Computed values

MgLu3C in Pm-3m, cubic
functional: PET-OMAD-S (machine-learned potential)
longitudinal sound speed in the polycrystalline material: 4.157 km/s
aggregate shear-wave velocity V_S: 2.471 km/s
Debye temperature from elastic constants: 292.6 K

PdSe2 in P2_1/c, monoclinic, at a pressure of 3 GPa
functional: PET-OMat-S (machine-learned potential)
lowest optical phonon frequency at Γ (imaginary shown as negative): 73.08 cm-1

ZrV2O4 in Imma, orthorhombic
functional: optPBE-vdW
directional harmonic mean hole mass ⟨1/m_h*⟩⁻¹: 0.837 m0
maximum local spin moment: 2.101 μB

TaZnGe2 in P4/nmm, tetragonal
functional: PET-OMat-S (machine-learned potential)
remark: doubtful: the cell is unstable against strain in DFT
elastic stiffness c11: 166.4 GPa
elastic stiffness c12: 138.3 GPa
elastic stiffness c13: 93.35 GPa
elastic stiffness c33: 129.1 GPa
elastic stiffness c44: -42.40 GPa

Li2PbGeS4 in I-42m, tetragonal
functional: HSE06
computed min. direct gap: 3.094 eV

In2Ga3As2Sb3 in Imm2, orthorhombic
functional: PET-MAD-S 1.6 (machine-learned potential)
ΔE_f: -0.27 eV atom⁻¹

Sr2AlO3H in I4mm, tetragonal
functional: HISS+SOC
computed min. direct gap: 6.713 eV

Al2PSb in P3m1, trigonal, -1.5% uniaxial strain parallel to [11-20]
functional: revPBE0
computed band gap E_g: 1.60 eV

Sr3YAl8 in P3m1, trigonal
functional: r2SCAN
density ρ: 3.472 g/cc
mean NN distance: 3.010 Å
unit-cell edge length a: 5.802 Å
cell length c: 9.313 Å
avg. NN distance at the Sr site (16 neighbors): 3.425 Å

VRu in P4/mmm, tetragonal
functional: LDA
density of states N(E) averaged over approximately E_F ± 0.2 eV: 1.542 states/eV per atom
average electron speed at the Fermi level: 3.174 10⁵ m/s

MgNiP in P-6m2, hexagonal
functional: SevenNet-l3i5 (machine-learned potential)
elastic stiffness c44: 20.94 GPa
Poisson's ratio (Hill): 0.343
longitudinal sound speed in the polycrystalline material: 5.068 km/s
aggregate shear-wave velocity V_S: 2.479 km/s
Debye temperature from elastic constants: 337.5 K

L12 Pt3In in Pm-3m, cubic
functional: r2SCAN
V/N: 16.2 Å^3/atom
experiment: volume = 15.86 Å³/atom (diffraction)

MoSTe in Cm, monoclinic, -1.5% uniaxial strain parallel to [010]
functional: PET-OMat-S+D3(BJ) (machine-learned potential)
lowest optical phonon frequency at Γ (imaginary shown as negative): 76.58 cm-1

Sb4Se3 in Pnma, orthorhombic
functional: rVV10
remark: without LO-TO splitting
ω_max(Γ): 194 cm-1

Mg2Zn3Se3TeS in Cm, monoclinic
functional: GLLB-SC
computed min. direct gap: 2.326 eV

Pd3Nb2O8 in P-1
functional: HSE12s
computed band gap E_g: 2.60 eV

SnS2 in Fd-3m, cubic
functional: TASK
computed min. direct gap: 2.182 eV
experiment: SnS2 (CdI2 type, P-3m1): smallest direct gap = 2.88 eV (single crystal, forbidden direct transitions, optical absorption)

WPd2Ag in P4/mmm, tetragonal
functional: AM05
density of states N(E) averaged over approximately E_F ± 0.2 eV: 0.486 states/eV per atom
average electron speed at the Fermi level: 5.910 10⁵ m/s

CsGdS2 in P6_3/mmc, hexagonal
functional: PET-OMat-S (machine-learned potential)
lowest optical phonon frequency at Γ (imaginary shown as negative): 33.31 cm-1

KCoO2 in P4/nmm, -1% biaxial strain in the (001) plane
functional: B3LYP
remark: not the ground state
V/N: 14.7 Å^3/atom
experiment: unstrained KCoO2 (P4/nmm): volume = 14.36 Å³/atom (diffraction)

Ta3NbRe2 in P4/mmm
functional: LDA
V/N: 16.3 Å^3/atom

La2PdZnAs2O2 in P-4m2, tetragonal
functional: PBEsol
V/N: 18.1 Å^3/atom

HgAlSeBr in Cm, monoclinic
functional: MACE-MPA-0 (machine-learned potential)
remark: doubtful
ΔE_f: -0.76 eV atom⁻¹

Hf2ZrSe4Te2 in P3m1, trigonal
functional: r2SCAN
density of states N(E) averaged over approximately E_F ± 0.2 eV: 0.138 states/eV per atom